Calculations on strontium selenate (space group No. 14) with DD-r²SCANH with spin-orbit coupling yield a calculated bandgap of 8.15 eV.
With HSE, we obtain for HfCdBr₆ (space group No. 163) a calculated bandgap of 4.01 eV.
With r²SCAN, we obtain for Mn₃P₄ (space group No. 12) a calculated bandgap of 0.00 eV.
Calculations on Y3Pt (space group Pnma) with r²SCAN yield a calculated bandgap of 0.00 eV.
Calculations on MnLaCaO₄ (space group No. 39) with r²SCAN+U+rVV10 yield a calculated bandgap of 0.00 eV.
With r²SCAN+U, we obtain for Co₅O₆ (space group No. 12) a calculated bandgap of 0.99 eV.
Calculations on HgPtY (space group No. 189) with r²SCAN yield a calculated bandgap of 0.00 eV.
With HSE, we obtain for thallium hexachlorohafnate (space group No. 14) a calculated bandgap of 4.92 eV.
With r²SCAN+rVV10, we obtain for Ac₂Pm₂AsS₂F₂ (space group No. 166) (remark: 4f levels left out) a calculated bandgap of 0.00 eV.
Calculations on FeNaK₂O₂ (space group No. 72) with r²SCAN yield a calculated bandgap of 1.51 eV.
Calculations on Ag₃SeF (space group No. 146) with HSE yield a calculated bandgap of 1.19 eV.
Experimentally, FeCr2O4 (Fddd) has a band gap of 2.5 eV (single crystal, 10 K, optical conductivity onset from reflectivity). With r²SCAN, we obtain for FeCr2O4 (space group I41/amd) a calculated bandgap of 0.46 eV.